Computed values

Formula & Space group & Case & measured & Method & Remark & Result \\
\hline
zinc-blende BP & F-43m & (110) surface, 4.8 Å film & - & DFT (LDA) & - & mean distance to the closest neighbouring atom 1.906 Å; film thickness measured between the outermost atomic centers 3.494 Å; minimum atomic pair distance r_min 1.898 Å \\
In3NPAs & P3m1 & - & - & MACE-MPA-0 (machine-learned potential) & without LO-TO splitting & highest Γ-point phonon frequency 501 cm^-1 \\
CoPdGeSi & #4 & (001) face, 14.1 Å film & - & DFT-PBE & - & D(E) averaged from about 0.2 eV below to about 0.2 eV above E_F 0.477 states/eV per atom \\
Ta₂O₅ (tantala) & #65 & (010) face, 13.0 Å film & bulk Ta2O5 (Amm2): band gap = 4.0 eV (powder, diffuse reflectance) & LAK & - & computed bandgap 1.53 eV \\